InGaAlP₃ in P3m1
functional: HSEsol
calculated energy band gap: 1.93 eV

YLiS₂O₈ in Amm2
functional: DFT (r2SCAN)
calculated energy band gap: 5.69 eV

In₂Ga₂P₂SbAs in P1
functional: PBE0
calculated energy band gap: 1.32 eV

RbAu₃PI in P3m1
functional: DFT (PBE)
calculated energy band gap: 0.25 eV

Hg₂SeTe in R3m
functional: HSEsol
calculated energy band gap: 0.00 eV

Cr3Ge in Pm-3n, -2% uniaxial strain along [110]
functional: DFT (LDA)
calculated energy band gap: 0.00 eV
observed: unstrained Cr3Ge (A15, Pm-3n): band gap 0 eV (a metal, no gap)

lanthanum tantalate in P-4m2
functional: revPBE
calculated energy band gap: 2.08 eV

KSrHfBiO₆ in F-43m
functional: PBE0@PBE
calculated energy band gap: 3.63 eV

Hf₃GeO₈ in Pmm2
functional: DFT (PBE)
calculated energy band gap: 2.12 eV

B1 lithium fluoride, +0.5% uniaxial strain along [001]
functional: DFT (PBEsol)
calculated energy band gap: 9.10 eV
observed: unstrained LiF (Fm-3m): band gap 13.6 eV (direct, at zone centre)

GeSi₃O₈ in P3, at 1.5 GPa
functional: DFT (PBE)
calculated energy band gap: 4.90 eV

tantalum pentoxide in Cmmm, +2% uniaxial strain along [010], other dimensions held
functional: PBE0+D3(BJ)
calculated energy band gap: 4.37 eV
observed: Ta2O5 (phase not stated): band gap 4.0 eV (n-type)

Pb₂BiPS₆ in C2/m
functional: r²SCAN+rVV10
calculated energy band gap: 0.00 eV

SnGeSi₆O₁₆ in C2
functional: LAK
calculated energy band gap: 4.64 eV

Ag2ZnSiSe4 in C2, I-4 order
functional: WC
calculated energy band gap: 0.64 eV

4H-SnS2 in P63mc
functional: r²SCAN+D3(BJ)
calculated energy band gap: 1.59 eV
observed: band gap 2.22 eV (4-layer polytype, optical absorption)

In₃Cu₅O₄ in C2
functional: LDA+U
calculated energy band gap: 0.00 eV

GeSi₂O₆ in C2
functional: DFT (PBEsol)
calculated energy band gap: 4.68 eV

SnBi₂Se₂Te₂, ultrathin sheet
functional: hybrid DFT (HSE06)
calculated energy band gap: 0.45 eV

GaAl3O6 in R-3, -1% biaxial strain in the (0001) plane
functional: WC
calculated energy band gap: 4.80 eV
observed: GaAl3O6 (alloy, R-3c): band gap 7.88 eV (film, XPS energy-loss onset)

SiGe in P21/m, +2.4% biaxial strain in the (001) plane
functional: DFT (PBE)
calculated energy band gap: 0.21 eV
observed: Si0.5Ge0.5 (alloy, amorphous): optical gap 1.45 eV (film, hydrogenated a-Si,Ge:H, about 50 at.% Ge, glow discharge, Tauc plot)

molybdenum disulfide, ultrathin sheet, +1.5% uniaxial strain in its plane, at right angles to a shortest lattice vector, other dimensions held
functional: hybrid DFT (HSE06)
calculated energy band gap: 1.99 eV

InGa₂N₃ in Imm2
functional: DFT (r2SCAN)
calculated energy band gap: 1.06 eV

Ge₂Sc₂Te₅ in P-3m1
functional: hybrid DFT (HSE06)
calculated energy band gap: 1.12 eV